- Cd4Sn2Se3Te3 [P3m1]: PBEsol volume per atom 33.9 Å³/atom
- MoNbS3Se, nanosheet, +1% biaxial strain in its plane: LDA (remark: doubtful) vacuum work function 6.23 eV
- ScSbSeTe2, nanosheet, -1% uniaxial strain along a shortest lattice vector: RPBE (remark: doubtful) CBM depth below vacuum 4.66 eV
- Zn3CdS4 [P3m1]: WC volume per atom 20.4 Å³/atom
- wurtzite indium arsenide [P6_3mc]: PBE+D4 bulk modulus B 54 GPa [measured: InAs (zincblende, F-43m): bulk modulus = 57.9 GPa]
- monoclinic lithium zirconate: HSE06@PBE theoretical bandgap 5.84 eV [measured: smallest direct gap = 5.5 eV (powder, UV-vis diffuse reflectance)]
- gamma-HMnO2 [P2_1/c], at 8 GPa: MS2 maximum site-projected spin moment 3.507 μ_B
- AlNa3CSe [Ima2]: HSE06@PBE theoretical bandgap 1.22 eV
- titanium dioxide (TiO2) [Fd-3m], -2.4% biaxial strain in the (001) plane: PBE+U electron effective mass m* 1.13 m_0 [measured: unstrained TiO2 (anatase, I41/amd): electron mass = 1 m_e (smallest effective mass, slightly oxygen-deficient)]
- SnCo2Au [P-6m2]: SevenNet-l3i5 (machine-learned potential) E_form 0.28 eV per atom
- rorisite (CaFCl) [P4/nmm]: r2SCAN+D3(BJ) (remark: doubtful: it includes the strain energy of another functional's geometry) E_form -3.58 eV per atom
- ZrHf3O8 [P-42m], -3.6% biaxial strain in the (001) plane: PBEsol softest optical mode frequency at q = 0 (negative if unstable) 90.36 cm-1
- NbZrHf2O8 [Pmm2], +2.4% uniaxial strain along [001]: PBEsol elastic strain energy 5.050 meV atom⁻¹, uniaxial stress (+ tensile, − compressive) 6.472 GPa
- Ti3Ta2Nb3C4 [P3m1]: TPSS average DOS within approximately ±0.4 eV of the Fermi level 0.692 states/eV per atom
- tin selenide (SnSe), nanosheet: PBE (remark: without LO-TO splitting) highest optical phonon frequency at Γ 193 cm-1
- CdZnO2 [P3m1], +2% biaxial strain in the (0001) plane, other dimensions held: HSE06 theoretical bandgap 1.47 eV
- Cs2HgInBr6 [P4/mmm]: SevenNet-l3i5 (machine-learned potential) bulk modulus B 21 GPa
- MoHfCN [P-6], at 8 GPa: r²SCAN volume strain ε_V -2.813 %
- GeSi7 [P-4m2], -1% biaxial strain in the (001) plane: PBE0 theoretical bandgap 1.71 eV
- ZnSr3O4 [Pm-3m]: LDA volume per atom 14.8 Å³/atom
- Na2PdC2 [P-3m1]: optB88-vdW hole conductivity effective mass (directional harmonic mean) 0.784 m_0
- CoFe [Imma]: r2SCAN+rVV10 (remark: doubtful: it includes the strain energy of another functional's geometry) E_form 0.01 eV per atom
- tungsten trisulfide (WS3) [Pm-3m]: PBEsol volume per atom 25.0 Å³/atom
- Ni2Pt2GeSi3 [Pm], +1.6% biaxial strain in the (001) plane: PBEsol volume per atom 13.9 Å³/atom
- SnZrBa2O6 [P4/mmm], at 8 GPa, started as Amm2: PBEsol enthalpy relative to the P4/mmm phase 0.000 meV atom⁻¹
- Ni2AuPtSi2 [P3m1]: revPBE average DOS within approximately ±0.2 eV of the Fermi level 0.357 states/eV per atom
- MgMnTe2 [P-3m1]: PET-OMat-S (machine-learned potential) (remark: not the ground state) G_H 20.22 GPa, modulus of elasticity (Hill average) 53.07 GPa, isotropic Poisson ratio (VRH) 0.312, longitudinal sound velocity v_l (polycrystalline) 3.710 km/s, polycrystalline transverse sound velocity 1.938 km/s, Debye temperature from elastic constants 218.5 K
- TiZrSr2O6 [P4mm]: WC energy relative to the I4/m phase 30.92 meV atom⁻¹
- Zn2SeTe [Pmc21], Pm order with 67% unlike pairs: PBE+U theoretical bandgap 1.35 eV [measured: ZnSe0.5Te0.5 (alloy, F-43m): band gap = 2.3 eV]
- NiZrGe2Si2 [C2], on the lattice of TiNiGe2Si2: LDA average DOS within approximately ±0.2 eV of the Fermi level 0.468 states/eV per atom
- Ta2LiNaO6 [R32]: PBEsol (remark: doubtful) electron effective mass m* 0.59 m_0
- Al4AsP3 [P-43m]: LDA bulk modulus B 86 GPa